Calculated properties

We ran DFT-LDA on MgMnGe [P4/nmm, #129] and found that its magnetic moment is 0.96 μB/atom.

We ran HSE06 hybrid DFT on pyrochlore Lu2V2O7 and found that its magnetic moment is 0.18 μB/atom. Measurements on it find a net moment of 0.176 μB/atom (at 5 K, by magnetisation measurements, on a polycrystal).